Calculated properties

formula  space group  functional  remark  result  experiment
NdSn4As5  R-3m  r²SCAN  4f moments left out  magnetic moment per atom 0.00 Bohr magnetons per atom  -
F$_5$Fe$_2$HO  C2  r²SCAN+U  -  largest atomic magnetic moment 4.06 Bohr magnetons; volume magnetization μ$_{0M}$ 0.00 T; energy of the lowest non-ferromagnetic order relative to the ferromagnetic state -130 meV per magnetic atom  -
AsO$_6$Rb$_2$V  P$\bar{1}$  r²SCAN  -  compression modulus 19 GPa  -
AlHoIr  Pnma  GGA-PBE  4f moments left out  magnetic moment per atom 0.00 Bohr magnetons per atom  -
CoMnSb  R$\bar{3}$m  r²SCAN  -  magnetic moment per atom 1.41 Bohr magnetons per atom  CoMnSb (Fm-3m): saturation moment per atom 1.333 μB (magnetization)
NaLuF$_4$ (sodium lutetium fluoride)  I4$_1$/amd  PBEsol, at 300 K with vibrations  -  vibrationally corrected PBEsol equilibrium volume at 300 K 12.94 A^3/atom  -
Fe$_2$K$_3$O$_4$  Fddd  r²SCAN  -  formation energy -1.58 eV atom⁻¹  -
Be$_3$N$_9$Ti$_7$  R3m  GGA-PBE  -  atomic volume 8.9 A^3/atom  -